First-principles data

GeSi2 (C2/m), neutral Si monovacancy (site 3 of 4), 72-atom host supercell, Ge-rich regime | MACE-MPA-0 (machine-learned potential) | formation energy E_f: 2.01 eV
rutile-type silica, neutral O monovacancy, periodic cell with 24 atoms | HSE06+D4 | theoretical max. energy gap near E_F: 4.973 eV | theoretical energy gap between occupied and unoccupied states: 4.973 eV; vs expt.: undoped SiO2 (P42/mnm): optical gap = 8.75 eV (single crystal, 290 K, optical absorption threshold)
Ti2HgSn(110) surface (Pmmm), 4.8 Å slab | GGA-PBEsol | average DOS within approximately ±0.2 eV of the Fermi level: 1.270 states/eV per atom
ordered In0.25Ga0.75Se0.5S0.5 (P3m1), neutral In antisite on the Ga site (next to 1 In and 3 S), periodic cell with 32 atoms | DFT-LDA | theoretical max. energy gap near E_F: 0.700 eV | theoretical energy gap between occupied and unoccupied states: 0.700 eV
Al6P3Sb2As (Pm) | HSEsol (remark: doubtful: it includes the strain energy of another functional's geometry) | energy of mixing ΔE_mix (reference states: Al2PAs and Al2PSb, both in space group Pm): 14.87 meV/atom
Fe2Co3PtNi2 (Fmm2) | PET-OMat-S (machine-learned potential) | bulk modulus B_0: 121 GPa
TiMoAl6(010) surface (C2/m), 5.7 Å slab | rev-vdW-DF2 (remark: doubtful: it includes the strain energy of another functional's geometry) | specific surface energy: 2.00 J/m^2
In2NP (P3m1), (11-20) surface, 5.7 Å film | GGA-PBEsol | valence band maximum below the vacuum level: 5.22 eV
PbZnO2(010) surface (P2_1/m), 9.2 Å slab | r²SCAN (remark: doubtful: the cells may differ in a second way, such as a distortion that only some of them made, so their differences needn't come from the stated change) | specific surface energy: 0.44 J/m^2
cubic perovskite potassium copper fluoride | r²SCAN | average DOS within approximately ±0.4 eV of the Fermi level: 0.338 states/eV per atom
ordered ZrAs0.25P1.75 (Pm) | GGA-PBE | theoretical band gap: 0.00 eV
ordered B2CSe0.5S0.5, two-dimensional (2D) nanosheet | revTPSS (remark: doubtful: it includes the strain energy of another functional's geometry) | alloy formation energy referenced to the corresponding B2CSe and B2CS sheets: -4.810 meV/atom
CoCu2 (Fm-3m), (111) surface, 9.6 Å film | GGA-PBE (remark: doubtful: the cells may differ in a second way, such as a distortion that only some of them made, so their differences needn't come from the stated change) | net magnetization: 0.61 μB/atom
zinc blende Si0.5Ge0.5, substitutional B impurity at the Si site, sublattice concentration 1/16 | DFT-LDA (remark: doubtful) | energy of substitution: 0.76 eV
In2SeS (P-3m1) | PBE+D3(BJ) | average volume per atom: 27.8 Å³ per atom
HfZrNbN3 (I4mm) | GGA-PBE | average DOS within approximately ±0.2 eV of the Fermi level: 0.369 states/eV per atom